lithium magnesium arsenide (LiMgAs) in F-43m by r2SCAN+rVV10 => binding energy of a hydrogen-like donor 37.8 meV, orbital radius of a hydrogen-like donor 17.0 Å, static permittivity that screens a point charge 11.1
Zr6ON2 in Pnnm by r2SCAN+rVV10 => shear modulus 95 GPa, Young's modulus 239 GPa
CuGeAsS in Pmn2_1 by HSE06 => calculated band gap 0.85 eV
Ti-Pt-Al compound TiPtAl in P6_3/mmc by r2SCAN => magnetic moment 0.00 μB/atom
PbNb2O6 in C2/m by r2SCAN => volume 14.9 Å³/atom [experimental value: PbNb2O6 (R3m): volume 13.62 Å³/atom (diffraction)]
Ta-Cu compound TaCu in P4/nmm by r2SCAN+rVV10 => formation energy 0.06 eV/atom
zircon-type HoCrO4 by r2SCAN+U => volume 12.9 Å³/atom [experimental value: volume 13.21 Å³/atom (diffraction)]
Hf-Nb-Tl compound Hf2NbTl in P4/mmm, face: (1 1 0) by r2SCAN => surface energy of the lowest termination of (110) 1.32 J/m², work function of the lowest termination of (110) 4.24 eV
praseodymium magnesium silicide (PrMgSi2) in I4_1/amd by r2SCAN => density 4.35 g/cm³, energy above competing phases -28 meV/atom, states at Fermi level 0.20 per eV per atom
Sc3RhC4 in C2/m by r2SCAN => bulk modulus 190 GPa
CdBeS2 in Pna21, (100) surface by r2SCAN+rVV10 => surface energy 0.62 J/m2
Sr(110) surface in Fm-3m by r2SCAN => surface energy 0.45 J/m2
ilmenite-type TiSnO3 in R-3 by r2SCAN+rVV10 => shear modulus 30 GPa, Young's modulus 73 GPa
AgSbTe in C2/m by HSE06 with spin-orbit coupling => calculated band gap 0.00 eV
ordered Ba0.2Sr0.8TiO3 in P4/mmm by HSE06 => calculated band gap with spin-orbit coupling 3.31 eV, density 5.37 g/cm³, energy above competing phases 3 meV/atom [experimental value: Ba0.2Sr0.8TiO3 (alloy, Pm-3m): smallest direct gap 3.63 eV (film, optical transmission); Ba0.2Sr0.8TiO3 (alloy, cubic perovskite, Pm-3m): density 5.317 g/cm³ (ceramic, X-ray (theoretical) density from measured unit cell volume, X-ray diffraction)]
AgBi3S5 in C2/m by r2SCAN+rVV10 => magnetic moment 0.00 μB/atom
samarium copper tungsten oxide (SmCuW2O8) in P-1, (100) surface plane by r2SCAN => surface energy 0.53 J/m2
Y2Zr2O7 pyrochlore by r2SCAN+rVV10 => magnetic moment 0.00 μB/atom
MgAlBO4 in Pnma by HSE06 => formation energy -2.90 eV/atom
Fe-Pt compound Fe4Pt in I4/m, C interstitial (C_i) by r2SCAN => binding energy of one added C atom -1.55 eV, volume that one added C atom takes up 7.5 Å³, change of the cell's net moment with one C atom added -1.48 μB
wurtzite AlAs in P63mc by HSE06+D3 => volume 22.1 Å³/atom [experimental value: AlAs (F-43m): volume 22.67 Å³/atom (diffraction)]
wurtzite-stannite Ag2HgSnSe4(110) surface by r2SCAN+rVV10 => surface energy 0.29 J/m2
TlB15As8P8 in C2 by r2SCANh => volume 13.3 Å³/atom
calcium ferrite-type CaAl2O4(001) surface by r2SCAN+rVV10 => surface energy 1.95 J/m2